Simulation summary

AlZr5C6 [C2/m] was studied in PET-MAD-S 1.6 (machine-learned potential), where its mean atomic volume equals 12.7 Å3/atom.

Within DFT-PBEsol, PbCdF4 [P4/mmm] is found to have a mean atomic volume of 14.9 Å3/atom.

Ti4InSnC2 [P-6m2] was studied in HSEsol, where its mean atomic volume equals 14.4 Å3/atom.

Mn2N [P-31m] was studied in DFT-PBEsol, where its mean atomic volume equals 9.2 Å3/atom.

Measurements on AsS (P21/c) find a volume of 25.13 Å³/atom (293 K, diffraction). AsS [Cmc21] was studied in rev-vdW-DF2, where its mean atomic volume equals 20.8 Å3/atom.

BaSrBiSbO6 [F-43m] was studied in MS-PBEl, where its mean atomic volume equals 15.9 Å3/atom.

Ba2CuO2F2 [I4/mmm] was studied in DFT-PBEsol, where its mean atomic volume equals 15.6 Å3/atom.

Bi$_{2}$CoFeO$_{8}$ [Cmmm, No. 65] was studied in DFT-r2SCAN, where its mean atomic volume equals 11.6 Å3/atom.

Within r2SCAN+D4, C2H12Ga2N2 [P21/c] (at 1 GPa) is found to have a mean atomic volume of 8.7 Å3/atom.

GaN$_{2}$Ti$_{3}$ [P6$_{3}$/mmc, No. 194] (at a pressure of 2.5 GPa) was studied in DFT-r2SCAN, where its mean atomic volume equals 11.6 Å3/atom.

TaSn2Pt2Te10 [C2/m] was studied in rev-vdW-DF2, where its mean atomic volume equals 28.2 Å3/atom.

GaInO$_{4}$Zn [R3m, No. 160] ((10-10) in-plane biaxial strain of +1.5%) was studied in DFT-HSE06, where its mean atomic volume equals 11.9 Å3/atom.

Ba2BiCl [R-3m] was studied in SCAN+rVV10, where its mean atomic volume equals 39.3 Å3/atom.

Ir$_{7}$Nb$_{5}$ [Pmm2, No. 25] (-2.4% uniaxial deformation along [010]) was studied in DFT-PBEsol, where its mean atomic volume equals 15.1 Å3/atom.

Measurements on Ga2La (P6/mmm) find a volume of 23.79 Å³/atom (diffraction). Within DFT-r2SCAN, Ga$_{2}$La [Fd-3m, No. 227] is found to have a mean atomic volume of 21.6 Å3/atom.

CoMn$_{7}$ [R-3m, No. 166] was studied in DFT-r2SCAN (remark: doubtful), where its mean atomic volume equals 14.8 Å3/atom.